| formula | symmetry | case | experiment | functional | remark | result |
|---|---|---|---|---|---|---|
| intermetallic PdNi2 | I4/mmm | - | - | PET-OMat-S (machine-learned potential) | without LO-TO splitting | top optical phonon 255 cm-1 |
| Cs2CO3 | P6_3/mcm | - | - | PBEsol | - | mean electron mass 0.58 m_e |
| Zr2Ni2GeSi3 | Pm | - | - | LAK | - | volume 15.8 Å³/atom |
| SnO2 | Fd-3m | - | SnO2 (P42/mnm): volume = 11.92 Å³/atom (diffraction) | PBE | - | volume 15.5 Å³/atom |
| Zn3S2Te | P3m1 | +1% biaxial strain in the (0001) plane | - | LDA | - | energy relative to the unstrained cell 1.690 meV/atom; mean in-plane stress, positive in tension 1.383 GPa |
| Ga5PAs4 | R3m | - | GaP0.2As0.8 (alloy, F-43m): band gap = 1.65 eV (300 K, direct, electroreflectance) | HSE06 | - | theoretical smallest direct gap 1.593 eV |
| scandium aluminum gallium nitride Sc4AlGaN6 | C2 | on the lattice of Sc4AlInN6 | - | PBE | - | hole mass (harmonic mean over directions) 0.462 m_e |
| niobium arsenide NbAs | Fm-3m | - | NbAs (I41md): volume = 17.39 Å³/atom (diffraction) | r2SCAN | - | volume 18.2 Å³/atom |
| vanadium selenide VSe2 | - | freestanding sheet, +1% biaxial strain in its plane | - | PBE | not the ground state | work function 5.02 eV |
| Pt2S2SeTe | Cm | -3% uniaxial strain along [100] | - | LDA | - | volume 18.7 Å³/atom |
| intermetallic RuIn3 | P4_2/mnm | -1.5% uniaxial strain along [001] | - | HSE06@PBE | - | theoretical band gap 0.57 eV |
| intermetallic AlCu | P-6m2 | on the lattice of CoCu | - | r2SCAN | - | density of states within about 0.2 eV of the Fermi level 0.189 states/eV per atom; mean Fermi velocity 9.610 10⁵ m/s |
| Ti2SiGe | Pmmm | - | - | PBE | - | volume 15.4 Å³/atom |
| Cu3Si4O12 | Im-3 | - | - | PBEsol | - | net moment 0.05 μB/atom |
| ZrSnGeSi3N8 | R3m | +2.4% uniaxial strain along [0001], other dimensions held | - | LDA | - | hole mass (harmonic mean over directions) 0.346 m_e |
| NaScSTe | P2/m | Pm order with 67% unlike pairs | - | PBE | - | density of states within about 0.4 eV of the Fermi level 0.287 states/eV per atom; energy relative to the R3m order with 33% unlike pairs 214.3 meV/atom |
| tin fluoride SnF4 | I4/mmm | -0.8% biaxial strain in the (001) plane | unstrained SnF4 (I4/mmm): volume = 13.01 Å³/atom (diffraction) | PET-OMAD-S+D3(BJ) (machine-learned potential) | - | volume 12.9 Å³/atom |
| ilmenite-type ZnGeO3 | - | -1% uniaxial strain along [1-100] | - | PET-OMat-S (machine-learned potential) | - | volume 10.3 Å³/atom |
| MgZnCl4 | - | sheet | - | r2SCAN | - | ionization energy 8.34 eV |
| ZnSiN2 | R-3m | +1.8% shear strain between [0001] and [11-20] | - | r2SCAN | - | theoretical smallest direct gap 3.184 eV |
| rutile FeF2 | P42/mnm | - | volume = 12.16 Å³/atom (diffraction) | MACE-MPA-0 (machine-learned potential) | - | volume 12.9 Å³/atom |
| tantalum niobium silicide Ta2NbSi6 | C222 | - | - | PBEsol | - | volume 14.3 Å³/atom |
| strontium titanium oxide SrTiO3 | P4mm | +1.6% biaxial strain in the (001) plane | - | MACE-MPA-0 (machine-learned potential) | doubtful: the cell's symmetry or starting geometry may have kept it from a lower structure | energy relative to the unstrained cell 6.221 meV/atom; mean in-plane stress, positive in tension 4.495 GPa |
| PbSi5C5Sn | P3m1 | - | - | r2SCAN+rVV10 | - | density of states within about 0.4 eV of the Fermi level 0.112 states/eV per atom |
| BaPb3Al2Bi2O12 | I4mm | - | - | r2SCAN+rVV10 | - | volume 13.1 Å³/atom |
| CoNiC2O6 | R-3 | - | - | PET-OMat-S (machine-learned potential) | - | elastic constant C44 51.77 GPa |
| gold indium chromium sulfide AuInCr4S8 | F-43m | - | - | PBEsol | - | volume 18.3 Å³/atom |
| gallium aluminum oxide GaAlO3 | R3 | +2% biaxial strain in the (0001) plane | - | PBEsol | - | mean electron mass 0.31 m_e |
| barium hafnium zirconium oxide Ba2HfZrO6 | Fm-3m | -3% biaxial strain in the (001) plane, other dimensions held | - | PBEsol | - | mean electron mass 0.44 m_e |
| niobium tungsten titanium oxide Nb2WTiO8 | Pm | +1.6% biaxial strain in the (001) plane | - | PBE | doubtful | energy relative to the unstrained cell 4.717 meV/atom |
| FeOF | Pmn2_1 | -3.6% biaxial strain in the (001) plane, other dimensions held | unstrained FeOF (P42/mnm): ordered moment = 4.8 μB (for Fe, 4.2 K) | PBEsol | - | largest spin moment on one atom 3.354 μB; mean in-plane stress, positive in tension -11.72 GPa |
| mercury telluride HgTe | F-43m | at 1 GPa | HgTe (zinc blende, F-43m): highest zone-centre phonon = 116 cm⁻¹ (film, 1.5 K, resonant Raman scattering) | Stillinger-Weber (force field) | without LO-TO splitting | top optical phonon 175 cm-1 |